Computed values

Calculations on ordered Hf0.5Zr0.5Se2 (#166) with PET-OMAD-S (machine-learned potential) yield a volume of 21 Å³ per atom.
With PET-OMat-S (machine-learned potential), we obtain for CrVO4-type O4PV (-0.75% biaxial strain in the (001) plane) a volume of 11 Å³ per atom. As measured, unstrained O4PV (Cmcm) has a volume of 10.65 Å³/atom (diffraction).
Calculations on violarite (FeNi2S4) (#227) (+0.75% biaxial strain in the (111) plane) with CHGNet 0.3.0 (machine-learned potential) yield a volume of 15 Å³ per atom. In experiments on unstrained FeNi2S4 (Fd-3m), the volume is 15.14 Å³/atom (diffraction).
Calculations on Nb3Au (Pm-3n) (+3% uniaxial strain along [110]) with PET-OMAD-S (machine-learned potential) yield a volume of 17 Å³ per atom. When unstrained Nb3Au (Pm-3n) is measured, the volume is 17.66 Å³/atom (diffraction).